Computed values

GGA-PBEsol run on LuCd4O(BO3)3 [Cm] finished: V/N = 11.6 Å³/atom; vs experimental value: volume = 11.77 Å³/atom (293 K, diffraction)
revPBE run on Bi2ZnB2O7 [Pba2, #32] finished: V/N = 12.9 Å³/atom; vs experimental value: volume = 12.13 Å³/atom (293 K, diffraction)
revPBE+D3 run on wolframite-type FeWO4 (remark: D3 may have made this false) finished: V/N = 11.2 Å³/atom; vs experimental value: volume = 11.13 Å³/atom (diffraction)
AM05 run on C-type Sc2O3 finished: V/N = 11.8 Å³/atom; vs experimental value: volume = 11.92 Å³/atom (diffraction)
HSEsol run on B2 TiRu finished: V/N = 13.9 Å³/atom; vs experimental value: volume = 14.47 Å³/atom (diffraction)
r2SCAN0 run on Li2GeO3 [Cmc21] finished: V/N = 10.3 Å³/atom; vs experimental value: volume = 10.66 Å³/atom (diffraction)
RPBE run on InSb2S4Cl [C2/m, #12] (remark: it relaxed far from the starting structure) finished: V/N = 33.3 Å³/atom; vs experimental value: volume = 24.32 Å³/atom (293 K, diffraction)
PBE0 run on MnSn2 [I4/mcm, #140] finished: V/N = 22.3 Å³/atom; vs experimental value: volume = 19.94 Å³/atom (157 K, diffraction)
rev-vdW-DF2 run on B2 TiFe finished: V/N = 12.6 Å³/atom; vs experimental value: volume = 13.18 Å³/atom (diffraction)
r2SCAN+D4 run on orthorhombic Ru2Si3 finished: V/N = 13.6 Å³/atom; vs experimental value: volume = 13.45 Å³/atom (diffraction)
revPBE run on matlockite-type PbBrF (remark: it relaxed far from the starting structure) finished: V/N = 31.9 Å³/atom; vs experimental value: volume = 22.10 Å³/atom (diffraction)
optB88-vdW run on orthorhombic SiSe2 [Ibam, #72] finished: V/N = 28.3 Å³/atom; vs experimental value: volume = 28.28 Å³/atom (diffraction)
r2SCAN+D4 run on Pd2Ga [Pnma, #62] finished: V/N = 14.4 Å³/atom; vs experimental value: volume = 14.54 Å³/atom (diffraction)
GGA-PBEsol run on BaV2O5(SeO3) [Pnma, #62] finished: V/N = 13.9 Å³/atom; vs experimental value: volume = 14.02 Å³/atom (296 K, diffraction)
r2SCANh run on Pb7O4(BO3)Br3 [C2/c] finished: V/N = 21.7 Å³/atom; vs experimental value: volume = 21.17 Å³/atom (293 K, diffraction)
GGA-PBE run on orthorhombic SrPbO3 [Pnma] finished: V/N = 15.4 Å³/atom; vs experimental value: volume = 14.54 Å³/atom (diffraction)
HSE06 run on AlB2-type HfB2 [P6/mmm, #191] finished: V/N = 9.9 Å³/atom; vs experimental value: volume = 9.90 Å³/atom (diffraction)
r²SCAN run on Sc2Co [I4/mcm, #140] finished: V/N = 18.7 Å³/atom; vs experimental value: volume = 19.04 Å³/atom (diffraction)
revPBE run on rock-salt EuSe finished: V/N = 29.6 Å³/atom; vs experimental value: volume = 29.66 Å³/atom (diffraction)
PBE0 run on SnP2S6 [R3, #146] finished: V/N = 26.1 Å³/atom
revPBE+D3 run on V2AlC MAX phase finished: V/N = 11.3 Å³/atom
GGA-PBE run on Co2B [I4/mcm, #140] finished: V/N = 8.7 Å³/atom; vs experimental value: volume = 8.85 Å³/atom (diffraction)
r2SCAN+D3 run on zinc-blende GaP [F-43m, #216] finished: V/N = 20.0 Å³/atom; vs experimental value: volume = 20.24 Å³/atom (diffraction)
vdW-DF-cx run on luberoite (Pt5Se4) finished: V/N = 18.6 Å³/atom; vs experimental value: volume = 18.35 Å³/atom (diffraction)
LDA run on L12 ErPt3 finished: V/N = 16.1 Å³/atom; vs experimental value: volume = 16.63 Å³/atom (diffraction)
HSE06 run on α-CdSO4 [Pmn2_1, #31] finished: V/N = 12.6 Å³/atom; vs experimental value: volume = 12.12 Å³/atom (diffraction)
r2SCAN+rVV10 run on cubic Laves phase HfMo2 finished: V/N = 17.8 Å³/atom; vs experimental value: volume = 17.97 Å³/atom (diffraction)
HSE06 run on SrB6 [Pm-3m, #221] finished: V/N = 10.4 Å³/atom
r2SCAN+rVV10 run on β-K2SO4-type Tl2SeO4 finished: V/N = 18.1 Å³/atom; vs experimental value: volume = 18.91 Å³/atom (diffraction)
r2SCAN+U run on NiWO4 [P2/c] finished: V/N = 10.7 Å³/atom; vs experimental value: volume = 10.65 Å³/atom (diffraction)
revPBE+D3 run on Ag2WO4 [Pnn2, #34] finished: V/N = 13.5 Å³/atom
r²SCAN run on AgAsSe2 [R-3m, #166] finished: V/N = 21.4 Å³/atom; vs experimental value: volume = 22.54 Å³/atom (diffraction)